Ga2SeS (R3m), sheet, 1 layer by rev-vdW-DF2 → hole mass (harmonic mean over directions) 2.991 m_e
SnGa2In (P4/nmm), V_Sn (q = 0) center, supercell size: 32 atoms, reference: pure elements by HSE06 (remark: doubtful: it includes the strain energy of another functional's geometry) → defect formation energy -0.06 eV
GdFeO3-type TiYO3 by WC (remark: doubtful: differences from other cells or methods may come from unequal k-meshes, smearings or other settings) → largest spin moment on one atom 0.801 μB [experimental value: ordered moment 0.753 μB (for Ti, the component along the 7.6 Å axis, at 2 K, by neutron diffraction, on a powder)]
Sc2YN3 (Cmcm) by PET-MAD-S 1.6 (machine-learned potential) → volume 14.6 Å³ per atom